Computed values

ordered AlAs0.5Sb0.5 (space group #160), biaxially strained by +1% in the (11-20) plane
functional: PBE0
theoretical minimum vertical band gap: 1.590 eV

ordered Si0.5Ge0.5 (space group #166)
functional: LDA
theoretical minimum vertical band gap: 0.347 eV

GeSi2O6 (space group C222), -1.5% uniaxial strain along [001]
functional: HSE06@PBE
theoretical minimum vertical band gap: 6.646 eV

wurtzite CdTe (space group #186), biaxially strained by +2% in the (0001) plane
functional: revPBE
theoretical minimum vertical band gap: 0.553 eV
experimental value: CdTe (P63mc): band gap = 1.47 eV (film, UV-Vis absorption)

beta-PbF2, under +1.5% shear between [110] and [001]
functional: HSE06@PBE
theoretical minimum vertical band gap: 5.892 eV
experimental value: unstrained PbF2 (Fm-3m): band gap = 5.84 eV (298 K, reflectance)

CaAl2ZrO6 (space group #155)
functional: PBEsol
theoretical minimum vertical band gap: 3.722 eV

ordered Ge0.5Si0.5O2 (space group #113), biaxially strained by +1% in the (001) plane
functional: PBE
theoretical minimum vertical band gap: 2.731 eV

AsI3, isolated sheet, isotropic in-plane strain of +1%
functional: HSE06@PBE
theoretical minimum vertical band gap: 2.968 eV

BiSb2S3 (space group #156)
functional: HSE06
theoretical minimum vertical band gap: 0.159 eV

Mg2Cd2Se3Te (space group #8), biaxially strained by +1.2% in the (001) plane
functional: HSE06@PBE
theoretical minimum vertical band gap: 1.746 eV

In2Ga3AsN4 (space group #1), +2.4% axial strain in the [001] direction
functional: HSE06@PBE
theoretical minimum vertical band gap: 1.083 eV

Al2S3 (space group #167)
functional: HSE06@PBE
theoretical minimum vertical band gap: 3.705 eV
experimental value: Al2S3 (P61): band gap = 4.1 eV

Ti3SnO8 (space group #12), biaxially strained by +2.4% in the (001) plane
functional: HSEsol
theoretical minimum vertical band gap: 3.179 eV

Na3Cl2Br (space group #187), biaxially strained by -3% in the (0001) plane
functional: GW (G0W0@PBE)
theoretical minimum vertical band gap: 6.375 eV

ordered Sc0.25Al0.75N (space group #156), at 8 GPa
functional: GW (G0W0@PBE)
theoretical minimum vertical band gap: 4.464 eV

GaTe, isolated sheet, isotropic in-plane strain of -1.2%
functional: HSE06@PBE
theoretical minimum vertical band gap: 2.878 eV

ordered Ge0.5Si2.5N4 (space group #6), biaxially strained by -0.8% in the (001) plane
functional: HSE06@PBE
theoretical minimum vertical band gap: 5.843 eV

ordered ZnSe0.5Te0.5 (space group #156)
functional: PBEsol+U
theoretical minimum vertical band gap: 0.548 eV
experimental value: ZnSe0.5Te0.5 (alloy, F-43m): band gap = 2.12 eV

KYSn2O6 (space group #123)
functional: HSE06@PBE
theoretical minimum vertical band gap: 3.958 eV

Sc2InAlN4 (space group #12), +1.6% axial strain in the [100] direction
functional: PBEsol
theoretical minimum vertical band gap: 1.740 eV

TaNbO5 (space group #10)
functional: PBEsol
theoretical minimum vertical band gap: 2.518 eV

CdSnO2 (space group #36)
functional: r2SCAN+rVV10
theoretical minimum vertical band gap: 1.460 eV

wurtzite GaP, uniaxial strain ∥ [11-20]: +2.4%, transverse dimensions constant
functional: PBE0@PBE
theoretical minimum vertical band gap: 2.422 eV
experimental value: GaP (P63mc): band gap = 2.19 eV (nanostructure, film, 10 K, photoluminescence excitation)

Cs2Ag2TiSe4 (space group P42/mcm), on the lattice of Cs2Ag2TiS4
functional: r²SCAN
theoretical minimum vertical band gap: 1.765 eV

AlCl3 (space group #12), biaxially strained by -1.5% in the (001) plane
functional: PBE+D3(BJ)
theoretical minimum vertical band gap: 5.217 eV

Ga4Cl7 (space group R-3m)
functional: mBJ
theoretical minimum vertical band gap: 3.697 eV

GaAl3N4 (space group Pm), +2.25% biaxial strain in the (001) plane, other dimensions held
functional: LDA
theoretical minimum vertical band gap: 3.194 eV
experimental value: Al0.75Ga0.25N (alloy, wurtzite, P63mc): band gap = 5.25 eV (film, 300 K, deep-UV photoluminescence)

Ga3AlB2N6 (space group #38), at 0.5 GPa
functional: rev-vdW-DF2
theoretical minimum vertical band gap: 2.042 eV

InCl3, isolated sheet, cell parameters taken from InBr3
functional: PBEsol
theoretical minimum vertical band gap: 3.652 eV

In2AlGaSb3As (space group #38)
functional: r²SCAN
theoretical minimum vertical band gap: 0.265 eV

LuInTa2O8 (space group #3), biaxially strained by -1.5% in the (001) plane
functional: HSE06@PBE
theoretical minimum vertical band gap: 5.722 eV

beta-Si3N4
functional: HSE06
theoretical minimum vertical band gap: 6.008 eV
experimental value: Si3N4 (cubic spinel, Fd-3m): band gap = 4.8 eV (powder, soft X-ray absorption and emission spectroscopy)